First-principles data

r2SCAN meta-GGA run on (01-12) Sc5Hf3N8 surface (space group R-3m) finished: surface energy = 1.6 J/m2
the study of a molecule's splitting in DFT (r²SCAN, on a path from the gas that only a learned potential relaxed) run on (10-10) Ta2V3Ge surface (space group P63/mmc) (remark: on (10−10)) finished: barrier to splitting gaseous H2 in r2SCAN = 0 eV
r2SCAN meta-GGA run on Y3Mg2Ru (space group Cmmm) finished: net magnetic moment = 0.0 μB/atom
HSE06 hybrid DFT run on CaPbAl4O8 (space group Imm2) finished: theoretical band gap = 5.2 eV
HSE06 hybrid DFT run on NaSr2IO6 (space group P21/c) finished: theoretical band gap = 4.9 eV
r²SCAN+DMFT on the frontier bands at 600 K, paramagnetic run on perovskite YTiO3, bands: r2scan, kelvin: 600 finished: paramagnet's gap by DMFT on the frontier bands = 1.8 eV, paramagnet's lasting local moment along one axis by DMFT on the frontier bands = 1 μB; vs measured: YTiO3 (perovskite, Pnma): band gap 1.0 eV (Mott insulator)
r2SCAN meta-GGA run on (110) α-ThSi2 surface finished: surface energy = 1.0 J/m2
HSE06 hybrid DFT run on tetragonal KN3 (space group I4/mcm) finished: theoretical band gap = 5.5 eV
r²SCAN+rVV10 run on BiAsO4 (space group I41/a) finished: net magnetic moment = 0.0 μB/atom
r2SCAN meta-GGA run on Ba2ZnN2 (space group I4/mmm), neutral N vacancy (V_N), at the N-rich extreme finished: formation energy = 1.2 eV
HSE06 hybrid DFT run on YRuO3 (space group Pnma) finished: largest atomic moment = 0.62 μB, magnetisation = 0.00 T, lead of parallel spins over the best other order = -18 meV per magnetic atom; vs measured: ordered moment 0.33 μB (for Ru, 1.7 K, neutron powder diffraction)
r²SCAN+rVV10 run on Ge3P4 (space group P-43m) finished: theoretical band gap = 0.3 eV
HSE06+D3 run on Li2CaGeO4 (space group I-42m) finished: volume = 10 Å³/atom; vs measured: volume 10.89 Å³/atom (diffraction)
a hybrid's calculation of manganese's light (HSE06 ΔSCF on r²SCAN+U's structure, scaled to measurement) run on Rb3Ca2F7 (space group I4/mmm) finished: energy of Mn²⁺'s emission = 2.18 eV
r2SCAN meta-GGA run on Ca2Ta8O11 (space group I4/mmm) finished: formation energy = -2.5 eV/atom
r2SCAN meta-GGA run on Mg3IrO6 (space group R3) finished: volume = 10 Å³/atom
DFT (PBEsol) run on (210) Zr3Si surface (space group P42/n) finished: surface energy = 2.1 J/m2
the study of adsorption in HSE06+D4 (starting from r²SCAN's structures) run on Zr5NiSb9 (space group P4/n), (001) surface, slab: large finished: adsorption energy of Cl by HSE06+D4 = -0.86 eV
DD-r²SCANH with spin-orbit coupling run on RbAgO2 (space group Cmcm) finished: excess of the least direct gap over the band gap by DD-r2SCANH = 0.41 eV
r2SCAN meta-GGA run on (111) Sc5Co2 surface (space group C2/c), spin-restricted finished: work function = 2.9 eV
r2SCAN meta-GGA run on In3Te2 (space group P-3m1) finished: density = 6.08 g/cm³, energy above competing phases = 143 meV/atom, cohesive energy = 2.59 eV/atom, states at Fermi level = 0.46 per eV per atom
r²SCAN+rVV10 run on PdTeSe (space group P3m1) finished: net magnetic moment = 0.0 μB/atom
r2SCAN meta-GGA run on LiPt (space group P-6m2) finished: net magnetic moment = 0.0 μB/atom
r2SCAN meta-GGA run on CaRuO4 (space group P-1) finished: bulk modulus = 84 GPa
r2SCAN meta-GGA run on Mn3InC (space group Pm-3m) finished: volume = 14 Å³/atom
r²SCAN+rVV10 run on CaY2O4 (space group Fd-3m) (remark: with most of the surface rearranged) finished: elongation of the equilibrium shape = 1, flatness of the equilibrium shape = 1, share of the equilibrium shape on its main form of face = 69 %, mean surface energy of the equilibrium shape = 1.314 J/m², formation energy of a 5 nm particle = -3.498 eV per atom, sphericity of the equilibrium shape = 0.89
r2SCAN meta-GGA run on Mg2Co3O8 (space group C2/m) (remark: the magnetic order is undecided) finished: largest atomic moment = 0.74 μB, magnetisation = 0.28 T, lead of parallel spins over the best other order = 0.0 meV per magnetic atom
derived from HSE06, and from the study of doping limits (r²SCAN, against HSE06's band edges) run on YWN3 (space group C2/c) finished: span between the two doping limits = 2.18 eV
r²SCANh run on Na2Sn2Se3 (space group I213) finished: theoretical band gap = 1.6 eV
the study of a defect in HSE06 (with r²SCAN's lattice and size correction) run on BeSiAsP (space group Cc), Be-site Fe (Fe_Be) finished: defect's donor level by HSE06, below the conduction-band bottom = 1.67 eV, defect's acceptor level by HSE06, above the valence-band top = 1.63 eV, defect's deepest level by HSE06, from the nearer band edge = 0.08 eV
HSE06 hybrid DFT run on hexagonal LiZnSb finished: theoretical band gap = 1.0 eV
r2SCAN meta-GGA run on Cs16OF15 (space group R-3m) (remark: the magnetic order is undecided) finished: net magnetic moment = 0.0 μB/atom